bromosodalite (Na4Al3Si3O12Br): calculated and measured properties

Volume
- calculated, DFT-r2SCAN: 15.45 Å³/atom
- experiment: 15.48 Å³/atom (293 K, diffraction)